We ran PBEsol on Ga₂Pd₅Sr in Immm (+2.4% isotropic strain within the (100) plane) and found that its computed band-gap energy is 0.00 eV.
When PtCo₆Ge₄ in P3m1 (+3% isotropic strain within the (0001) plane) is calculated with LDA, the computed band-gap energy is 0.00 eV.
When GaCoV₃Te₈ in R3m is calculated with TM, the computed band-gap energy is 0.00 eV.
When C₃H₃N₇S₃ in P-1 is calculated with HSE12s, the computed band-gap energy is 1.68 eV.
When antifluorite Mg₂Ge (+2% isotropic strain within the (111) plane) is calculated with optB88-vdW, the computed band-gap energy is 0.32 eV. When unstrained Mg2Ge (Fm-3m) is measured, the band gap is 0.55 eV (polycrystal, thermal gap, extrapolated to 0 K).
When Al₂Rh₃Mo in P4/mmm ([001] axis strained uniaxially by +1.5%) is calculated with HSE06, the computed band-gap energy is 0.00 eV.
We ran HSE06 on Mg2PdAl in P63/mmc and found that its computed band-gap energy is 0.00 eV.
When D03 SnNi₃ (under an applied pressure of 8 GPa) is calculated with LDA, the computed band-gap energy is 0.00 eV. In experiments on SnNi3 (P63/mmc) at ambient pressure, the band gap is 0 eV (metallic, no gap).
We ran MVS on NbFePb₂O₆ in Fm-3m ([110] axis strained uniaxially by +1.6%) (remark: not the ground state) and found that its computed band-gap energy is 1.12 eV. Experiment gives unstrained PbFe0.5Nb0.5O3 (perovskite, Cm) a band gap of 2.55 eV (powder, UV-Vis spectroscopy).
We ran HSE06 on HfMoTiO₉ in P4mm (fixed TiMoIrO₉ cell) (remark: doubtful: it relaxed to a cell whose proportions differ from the given one's by over 8%) and found that its computed band-gap energy is 0.00 eV.
We ran HISS on PbTi₄SiN₂ in P2/m and found that its computed band-gap energy is 0.00 eV.
We ran HSE06 on Cu₄Mg₂SiGeS₆Se₂ in Cm (under an applied pressure of 10 GPa) and found that its computed band-gap energy is 2.48 eV.
When Pb₂Mg₂P₃As in C2 is calculated with GLLB-SC, the computed band-gap energy is 0.98 eV.
We ran LDA on LiScPdGe in P4/nmm and found that its computed band-gap energy is 0.00 eV.
We ran PBEsol on Ru₂SiGe in P3m1 and found that its computed band-gap energy is 0.00 eV. When RuSi0.5Ge0.5 (alloy, P213) is measured, the band gap is 0.2 eV (electrical transport).
We ran r2SCAN0 on RbRuO3 in P21/c (on the lattice of KRuO3) (remark: doubtful) and found that its computed band-gap energy is 3.24 eV.